{"formula": "tantalum pentoxide (Ta2O5)", "sg": "Cmcm, orthorhombic", "xc": "r2SCAN", "theoretical minimum direct band gap [eV]": 3.79, "theoretical E_g (with SOC) [eV]": 3.63, "observed": "Ta2O5 (Amm2): band gap 4.0 eV (powder, diffuse reflectance); Ta2O5 (phase not stated): band gap 4.0 eV (n-type)"}
{"formula": "Na2Ba2UO2S4", "sg": "P-1, triclinic", "xc": "r2SCAN", "theoretical minimum direct band gap [eV]": 1.46, "theoretical E_g (with SOC) [eV]": 1.36}
{"formula": "elpasolite K2NaInF6", "xc": "r2SCAN", "theoretical minimum direct band gap [eV]": 6.44}
{"formula": "KLi6BiO6", "sg": "R-3m, rhombohedral", "xc": "r2SCAN", "theoretical minimum direct band gap [eV]": 2.32, "theoretical E_g (with SOC) [eV]": 2.36}
{"formula": "Ca2ZnTeO6", "sg": "R-3", "xc": "r2SCAN", "theoretical minimum direct band gap [eV]": 3.10, "theoretical E_g (with SOC) [eV]": 3.07}
{"formula": "RaCoF4", "sg": "P21, monoclinic", "xc": "r2SCAN+U", "theoretical minimum direct band gap [eV]": 3.95, "theoretical E_g (with SOC) [eV]": 3.94}
{"formula": "Cu2AuPS4", "sg": "I-42m, tetragonal", "xc": "r2SCAN", "theoretical minimum direct band gap [eV]": 1.13, "theoretical E_g (with SOC) [eV]": 1.03}
{"formula": "magnesium telluride (MgTe)", "sg": "R3m, rhombohedral", "xc": "r2SCAN+rVV10", "theoretical minimum direct band gap [eV]": 3.13, "theoretical E_g (with SOC) [eV]": 2.88, "observed": "MgTe (F-43m): band gap 3.6 eV; MgTe (zincblende, F-43m): band gap 3.4 eV (direct, low temperature)"}
{"formula": "Na2Ba6Nb2O9(PO4)2", "sg": "P-3m1, trigonal", "xc": "r2SCAN", "theoretical minimum direct band gap [eV]": 3.68}
{"formula": "pseudocubic Si3P4", "sg": "P-43m, cubic", "xc": "r2SCAN", "theoretical minimum direct band gap [eV]": 0.72}
{"formula": "AgAlGeS4", "sg": "I-4, tetragonal", "xc": "r2SCAN", "theoretical minimum direct band gap [eV]": 2.77}
{"formula": "double perovskite LiSr2ReO6", "sg": "I4/m, tetragonal", "xc": "r2SCAN", "theoretical minimum direct band gap [eV]": 2.35, "theoretical E_g (with SOC) [eV]": 2.31}
{"formula": "Cu2ScInO4", "sg": "P-3m1, trigonal", "xc": "r2SCAN", "theoretical minimum direct band gap [eV]": 1.57}
{"formula": "AgAlCr4Se8", "sg": "F-43m, cubic", "xc": "r2SCAN", "theoretical minimum direct band gap [eV]": 0.93}
{"formula": "Ca4Cu3Zn2P5", "sg": "P63/mmc, hexagonal", "xc": "r2SCAN", "theoretical minimum direct band gap [eV]": 0.52}
{"formula": "Ba2LaMoO6", "sg": "P21/c, monoclinic", "xc": "r2SCAN+U", "theoretical minimum direct band gap [eV]": 1.02}